Calculated properties

crystal & symmetry & case & functional & remark & calculated VBM–CBM gap [eV] & measured \\
\hline
ordered MoS$_{1.5}$Se$_{0.5}$ & P2$_{1}$/m, no. 11 & - & GFN1-xTB (tight binding) & doubtful: it relaxed to a cell whose proportions differ from the given one's by over 8% & 1.04 & MoS1.5Se0.5 (alloy, P63/mmc): optical gap = 1.79 eV (1 layer, photoluminescence) \\
HfSSe & - & ultrathin sheet, under an in-plane biaxial strain of +0.8% & HSE06@PBE & - & 1.68 & - \\